DFT results

crystal, symmetry, case, functional, remark, result, expt.
Y4Hf3Zr3O18, #8, at 7.5 GPa, GW (G₀W₀@r2SCAN), -, calculated smallest direct gap 4.454 eV, -
Pb3CdSe4, Amm2, at 4 GPa, M08-SO, -, calculated smallest direct gap 2.926 eV; median energy of the optical transitions 5.284 eV, -
Te2Se, #186, started as Cmc21, B3LYP, -, calculated smallest direct gap 1.271 eV, -
LaTaN2O, #69, -0.75% biaxial strain in the (001) plane, r2SCAN, -, calculated smallest direct gap 1.128 eV, "unstrained LaTaN2O (alloy, Imma): band gap = 2.0 eV (optical measurement)"
C14H6Br2O2, #2, at 4 GPa, r2SCANh, -, calculated smallest direct gap 1.732 eV, -
CdMg3Zn4Se8, #156, -, HSE06, -, calculated smallest direct gap 2.206 eV, -
LaMn2SiN, Cmcm, -0.75% uniaxial strain along [100], r2SCAN, doubtful: the gap is so narrow that the bands may be crossed or inverted, calculated smallest direct gap 0.226 eV, -
21R-carborundum, -, at 8 GPa, r2SCAN, -, calculated smallest direct gap 3.392 eV, "SiC (3C, F-43m) at ambient pressure: smallest direct gap = 6.0 eV (298 K)"
hydrogen bromide phase III, -, -2.4% biaxial strain in the (001) plane, r2SCAN, -, calculated smallest direct gap 5.061 eV, -
MgHg2Te3, Cc, -, B3LYP, -, calculated smallest direct gap 1.129 eV, -
RbNa2Bi, #59, -, HSE06, -, calculated smallest direct gap 0.306 eV, -
CuAl2PTe2, #119, -, HSE12, -, calculated smallest direct gap 1.831 eV, -
AuCuO, Cmcm, -, r2SCAN, -, calculated smallest direct gap 0.875 eV, -
KLiSn4Br10, #97, -, r2SCAN, -, calculated smallest direct gap 2.717 eV, -
TiSiC2, P63mc, -, r2SCAN, -, calculated smallest direct gap 1.471 eV, -
C6Cl2N4S2, #14, at 4 GPa, HSE06+D3, -, calculated smallest direct gap 1.827 eV; hole mass (harmonic mean over directions) 2.410 m_e, -
Cd5HgSTe5, #25, -, GW (G₀W₀@HSE06), -, calculated smallest direct gap 1.306 eV; median energy of the optical transitions 5.116 eV, -
VNO2F6, Cmmm, at 1 GPa, DD-r2SCANH, -, calculated smallest direct gap 7.627 eV, -
Rb2PdHg2Cl8, #12, -, M06-SX, -, calculated smallest direct gap 4.146 eV, -
ZrPt2Se6, #12, "+2.4% biaxial strain in the (001) plane, other dimensions held", HSE06+D3, -, calculated smallest direct gap 1.316 eV; hole mass (harmonic mean over directions) 0.512 m_e, -
Sr2TeI2, #164, -, HSE06+D3(BJ), -, calculated smallest direct gap 4.073 eV; median energy of the optical transitions 7.043 eV, -
HfTiSi2O8, #119, -, LAK, -, calculated smallest direct gap 3.050 eV, -
CdH2, Pnma, on the lattice of CaH2, HLE17, -, calculated smallest direct gap 2.341 eV, -
N-Nb2O5, C2/m, +1% biaxial strain in the (001) plane, HISS, -, "calculated smallest direct gap 4.272 eV; hole mass (harmonic mean over directions) 9.007 m_e; energy relative to the unstrained cell 3.899 meV/atom; mean in-plane stress, positive in tension 4.432 GPa", "unstrained Nb2O5 (orthorhombic T-phase, Pbam): band gap = 3.42 eV (powder, UV-vis spectroscopy)"